Cd2Sn2S3Te [P3m1, No. 156] was studied in PBE+D3(BJ), where its volume equals 29 Å³/atom.
Within PBE, MnGa4 [Im-3m] (+1.5% uniaxial strain along [111]) is found to have a volume of 18 Å³/atom.
Within r2SCAN, Ti2GeO6 [C2, No. 5] (remark: doubtful) is found to have a hole mass (harmonic mean over directions) of 3.770 m_e.
Eu4SnSb2 [I-42d] was studied in PBE+U, where its energy of formation equals -0.8 eV/atom.
Within PET-OMat-S (machine-learned potential), NbSiC2 [P3m1, No. 156] ((11-20) plane strained biaxially by +1.2%) is found to have an energy relative to the unstrained cell of 4.262 meV/atom and a mean in-plane stress, positive in tension of 4.592 GPa.
Within LDA, a sheet of PbSnO2 (+0.8% biaxial strain in its plane) is found to have a hole mass (harmonic mean over directions) of 3.734 m_e.
4H-Ge [P63/mmc, No. 194] (under 1.5 GPa pressure) was studied in LDA, where its volume equals 22 Å³/atom. In experiments on Ge (Fd-3m) at ambient pressure, the volume is 22.64 Å³/atom (298 K, diffraction).
In3Ga2AlN6 [P3m1, No. 156] was studied in PBEsol, where its theoretical band gap equals 0.3 eV.
IrCoNiAl3 [P3m1] was studied in vdW-DF-cx, where its net moment equals 0.0 μB/atom.
YAl2GaN4 [I4/mmm, No. 139] was studied in PET-OMAD-S (machine-learned potential) (remark: without LO-TO splitting), where its top optical phonon equals 730 cm-1.
Within PBE, NaMgAs [P4/nmm, No. 129] (remark: without LO-TO splitting) is found to have a top optical phonon of 304 cm-1.
Li7NbO6 [R3] (-2% biaxial strain in the (0001) plane) was studied in PBEsol, where its lattice constant a equals 5.410 Å, its lattice constant c equals 14.75 Å, its density equals 3.164 g/cm³, its mean distance to the nearest neighbour equals 1.889 Å, its shortest distance from Nb to its first shell of neighbours equals 1.981 Å and its longest distance from Nb to its first shell of neighbours equals 2.021 Å.
Within PBEsol, YScInN3 [C2/m, No. 12] is found to have a mean electron mass of 0.38 m_e.
Within PBE, CeZr [R-3m, No. 166] is found to have a density of states within about 0.2 eV of the Fermi level of 2.543 states/eV per atom and a mean Fermi velocity of 2.451 10⁵ m/s.
Within PBE+D3(BJ), HfSnSSe3 [P3m1] (remark: without LO-TO splitting) is found to have a top optical phonon of 292 cm-1.
SnGe2SiO8 [Pmmm, No. 47] ([010] axis strained uniaxially by +2%) was studied in PBE, where its longest distance from Si to its first shell of neighbours equals 1.876 Å and its mean transverse strain equals -0.247 %.
Ni2GeSi [Pmn21, No. 31] ([100] axis strained uniaxially by -3.6%) was studied in RPBE, where its density of states within about 0.2 eV of the Fermi level equals 0.336 states/eV per atom.
BaSrTi2O6 [Fm-3m, No. 225] ((110) plane strained biaxially by +2.4%) was studied in LDA, where its theoretical band gap equals 1.6 eV. As measured, Ba0.5Sr0.5TiO3 (alloy, Pm-3m) has an optical gap of 3.96 eV (film).
Within r2SCAN, an isolated sheet of BiSbSeTe2 (in-plane uniaxial ε = +4.5%, ⊥ shortest lattice translation) is found to have a hole mass (harmonic mean over directions) of 0.433 m_e, an energy relative to the unstrained cell of 12.39 meV/atom and a uniaxial stress, positive in tension of 2.793 N/m.
4H-SiC [P63mc, No. 186] ((0001) plane strained biaxially by -1.2%) was studied in EDIP (force field), where its energy relative to the unstrained cell equals 4.851 meV/atom and its mean in-plane stress, positive in tension equals -6.329 GPa.
Within PBEsol, Fe3Ni [Fm-3m, No. 225] (under 3 GPa pressure) is found to have a net moment of 2.1 μB/atom.
Within rev-vdW-DF2, SnCuO2 [P4mm, No. 99] is found to have a volume of 16 Å³/atom.
umangite (Cu3Se2) ((001) plane strained biaxially by +2%) was studied in r2SCAN, where its lattice constant a equals 6.458 Å, its lattice constant c equals 4.220 Å, its density equals 6.579 g/cm³, its mean distance to the nearest neighbour equals 2.438 Å, its shortest distance from Cu to its first shell of neighbours equals 2.411 Å and its longest distance from Cu to its first shell of neighbours equals 2.681 Å. In experiments on unstrained Cu3Se2 (umangite, P-421m), the density is 6.604 g/cm³ (X-ray density). In experiments on unstrained Cu3Se2 (umangite, tetragonal, P-421m), a = 6.402, c = 4.276 Å.
Within HSE03, CaGeMoO6 [P312, No. 149] is found to have a theoretical smallest direct gap of 3.130 eV.